Calculated properties

With SevenNet-l3i5 (machine-learned potential), we obtain for La4Se3SCl4 [Pm] a bulk modulus of 59 GPa. Calculations on magnesium silver platinum antimonide (Mg4AgPt3Sb4) [P-43m] with r2SCAN meta-GGA yield a bulk modulus of 91 GPa. With SevenNet-0 (machine-learned potential), we obtain for RuRh3 [P-6m2] a bulk modulus of 256 GPa. With r2SCAN meta-GGA, we obtain for scandium indium nitride (Sc4InN5) [I4/m] a bulk modulus of 206 GPa. With PET-OMat-S (machine-learned potential), we obtain for the Zr-Ni-Zn-Al compound ZrNiZnAl [P-3m1] a bulk modulus of 117 GPa. Calculations on lanthanum nitride (LaN2) [C2/c] with DFT (PBEsol) yield a bulk modulus of 111 GPa. Calculations on tungsten titanium nitride (W4TiN5) [P-6m2] with MACE-MPA-0 (machine-learned potential) yield a bulk modulus of 421 GPa. With GFN1-xTB (tight binding), we obtain for gallium aluminum arsenide (Ga4AlAs5) [I-4m2] a bulk modulus of 56 GPa. Calculations on In2Ga2AlP5 [I-4m2] with PET-OMAD-S (machine-learned potential) yield a bulk modulus of 73 GPa. With PET-OMat-S (machine-learned potential), we obtain for Lu2S2Te [P-3m1] a bulk modulus of 67 GPa. Calculations on Al4GeO8 [C2/m] with DFT (PBEsol) yield a bulk modulus of 180 GPa. With MACE-MPA-0 (machine-learned potential), we obtain for ScInCO [R-3m] a bulk modulus of 125 GPa. With DFT (PBEsol), we obtain for the Ti-Mn-Ir compound TiMnIr8 [P4/m] a bulk modulus of 322 GPa. Calculations on FeCdSn2SbAs3 [Cm] with PET-OMat-S (machine-learned potential) (remark: not the ground state) yield a bulk modulus of 44 GPa. With DFT (PBEsol), we obtain for Y4SeS5 [Cm] a bulk modulus of 50 GPa. With PET-OMat-S (machine-learned potential), we obtain for MgZn3S2Te2 [R3m] a bulk modulus of 47 GPa. With DFT (PBEsol), we obtain for the La-Zr-Co-Ir compound LaZr2CoIr [Cmcm] a bulk modulus of 121 GPa. With HSE06 hybrid DFT, we obtain for Al4P3As [Pmm2] a bulk modulus of 87 GPa. Calculations on cesium lithium mercury selenide (CsLiHgSe2) [I-4m2] with DFT (PBEsol) yield a bulk modulus of 25 GPa. With optB88-vdW, we obtain for LiCdPSe4 [I-4] a bulk modulus of 24 GPa. Calculations on the Ti-Ni-Cu-Al compound TiNiCuAl [F-43m] with HSE06 hybrid DFT yield a bulk modulus of 160 GPa. Calculations on La4Se3S3 [Pmc21] with DFT (PBEsol) yield a bulk modulus of 70 GPa. Calculations on the Hf-Ni-Al compound HfNi5Al4 [P4/mmm] with DFT (PBEsol) yield a bulk modulus of 169 GPa. With PET-MAD-S 1.6 (machine-learned potential), we obtain for indium gallium aluminum antimonide (InGaAl2Sb4) [I-4] a bulk modulus of 48 GPa. With DFT-LDA, we obtain for ZrGeO4 [Cmmm] a bulk modulus of 234 GPa. In experiments on ZrGeO4 (I41/a), the bulk modulus is 238 GPa (high-pressure angle-dispersive powder X-ray diffraction). Calculations on the Mg-Au-In compound MgAuIn [F-43m] with PET-OMAD-S (machine-learned potential) yield a bulk modulus of 66 GPa. Calculations on Zn3PI3 [Pm] with PET-OMAD-S (machine-learned potential) yield a bulk modulus of 29 GPa. With DFT (PBEsol), we obtain for In2Ga4PAs5 [Pmm2] a bulk modulus of 66 GPa. With PET-OMat-S (machine-learned potential), we obtain for niobium nickel silicide (NbNiSi2) [P4/nmm] a bulk modulus of 168 GPa. With DFT (PBEsol), we obtain for silver gallium aluminum selenide (Ag2GaAlSe4) [I-42m] a bulk modulus of 61 GPa. Calculations on ZnSiS3 [R-3] with SevenNet-l3i5 (machine-learned potential) yield a bulk modulus of 29 GPa. Calculations on RbKAg2Se2 [P-3m1] with PET-OMat-S+D3(BJ) (machine-learned potential) yield a bulk modulus of 31 GPa.